Simulation summary

Calculations on LiO [P42/mmc] with HSE06 yield a calculated band gap of 0.00 eV. Measurements on LiO (P63/mmc) find an optical gap of 3.0 eV (powder, 295 K, UV/Vis diffuse reflectance).
With PBE0-1/3, we obtain for monoclinic BAl2N3 [Cc] (+2% biaxial strain parallel to (100), zero out-of-plane strain) a calculated band gap of 5.53 eV.
Calculations on orthorhombic intermetallic Ti3Zn2In [Cmmm] with r2SCAN+D3(BJ) yield a calculated band gap of 0.00 eV.
Calculations on orthorhombic intermetallic Na2AgBi [Cmcm] with LDA yield a calculated band gap of 0.31 eV.
With WC, we obtain for trigonal In3GaB2P6 [P3m1] (in the In3GaB2As6 lattice) a calculated band gap of 0.00 eV.
With HSEsol, we obtain for monoclinic niobium hydride (Nb2H) [C2/m] a calculated band gap of 0.00 eV.
With PBEsol, we obtain for tetragonal zinc silver indium telluride (Zn2AgInTe4) [I-42m] a calculated band gap of 0.56 eV.
Calculations on cubic intermetallic BaCuIn3 [Pm-3m] with HSE06 yield a calculated band gap of 0.00 eV.
Calculations on spinel Mg2GeO4 (+2% biaxial strain parallel to (001), zero out-of-plane strain) with DD-r2SCANH yield a calculated band gap of 6.70 eV. In the lab, Mg2GeO4 (spinel, Fd-3m) shows an optical gap of 5.1 eV (film, spectroscopic ellipsometry).
Calculations on orthorhombic calcium magnesium oxide (CaMgO2) [Pmmn] with r2SCAN+D3(BJ)-ATM yield a calculated band gap of 5.08 eV.
Calculations on BeAlSiPN2 [Cc] with HSE06 yield a calculated band gap of 2.23 eV.
With HSE06, we obtain for SnPtO4 [I41md] a calculated band gap of 2.67 eV.